According to DFT-r2SCAN, AlFe4Ge (space group P3m1) has a V/N of 12.3 Å3/atom. At the DFT-PBEsol level, Co3Si2U (space group C2/m) shows a V/N of 13.1 Å3/atom. According to r²SCAN+rVV10, Cu2Ga2La (space group I4/mmm) has a V/N of 18.2 Å3/atom. At the r²SCAN+D4 level, ClIrPr (space group P-3m1) shows a V/N of 26.6 Å3/atom. According to DFT-r2SCAN, GaRu3Sc4 (space group R-3m) has a V/N of 16.8 Å3/atom. At the DFT-r2SCAN level, CeNp3O8 (space group Cmmm) shows a V/N of 13.3 Å3/atom. At the DFT-HSE06 level, Ge2TeSe (space group R-3m) shows a V/N of 24.2 Å3/atom. At the DFT-r2SCAN level, O48P16Sn4VZn3 (space group P2) shows a V/N of 13.3 Å3/atom. According to DFT-r2SCAN, Ag16AuGe8Hg7O32 (space group P1) has a V/N of 14.8 Å3/atom. According to DFT-r2SCAN, CoIr (space group Pmma) has a V/N of 12.6 Å3/atom. According to DFT-r2SCAN, Zn4V2O9 (space group P21) has a V/N of 12.0 Å3/atom. Experiment gives it a volume of 12.17 Å³/atom (diffraction). At the DFT-r2SCAN level, half-Heusler BiCoHf shows a V/N of 19.4 Å3/atom. At the r²SCANh level, Ag2GeHgTe4 (space group I-4) shows a V/N of 32.2 Å3/atom. At the r²SCAN+rVV10 level, PbSe4Tl2Zr (space group C2/c) shows a V/N of 28.1 Å3/atom. In the lab, it shows a volume of 27.93 Å³/atom (296 K, diffraction). According to r²SCAN+U+rVV10, KCo(C2H8N2)(CO3)2·H2O (space group P2/c) has a V/N of 9.5 Å3/atom. When it is measured, the volume is 9.81 Å³/atom (173 K, diffraction). According to r²SCAN+U, LiNiO8Te2 (space group P-1) has a V/N of 10.7 Å3/atom.